Simulation summary

compound; symmetry; case; functional; volume [Å^3/atom]; lab value
NiPd6Zn2Tl; P4/nmm, no. 129; -; r²SCAN; 14.8; -
PbB2O3F2; P63cm; -; r2SCAN+rVV10; 10.2; -
BaHfN2; P4/nmm; -; r²SCAN; 17.9; -
LiHgVO4; Ima2, no. 46; -; r²SCAN; 12.3; -
CsLiMg2Bi2; P-3m1, no. 164; -; r²SCAN; 32.6; -
RbBiS2; R-3m; -; HSE06+D3; 27.2; -
Dy2CdO4; Fd-3m, no. 227; -; r²SCAN; 15.4; -
Cu7Sn3S10; C2; -; PBE; 20.2; -
BaNi2Si2O8; P-1, no. 2; -; r2SCAN+U; 12.2; -
Ti4Fe9Ga3; Pm-3m; -; PBE; 12.2; -
Hg3SO4; P-1, no. 2; -; r2SCAN+D4; 17.9; -
Sr4Lu6O13; P21/m, no. 11; -; r2SCANh; 14.7; -
Li3BN2; P42/mnm; -; r2SCANh; 9.2; volume = 9.45 Å³/atom (diffraction)
YHfO3F; Fd-3m, no. 227; -; r2SCANh; 11.8; -
Zn2AuGaO4; R3m, no. 160; -; r²SCAN; 12.0; -
L21 Fe2NbGa; -; no spin; r²SCAN; 12.6; -
PbZn2O4; Fd-3m, no. 227; -; r²SCAN; 12.2; -
Sr3Mn4Si2As2; I4/mmm, no. 139; -; r²SCAN; 22.7; -
CsCd2Se3; P21; -; r2SCAN+rVV10; 32.3; -
Cs2TlYF6; Fm-3m; -; r²SCAN; 22.4; -
KCaBr3; Cmcm; -; r2SCAN+rVV10; 31.4; -
NbOBrF2; Pc; -; r2SCAN+rVV10; 18.9; -
KSc2PS2; R-3m; -; r2SCAN+rVV10; 21.5; -
CaScNi3Si4; Cmcm; -; r²SCAN; 15.1; -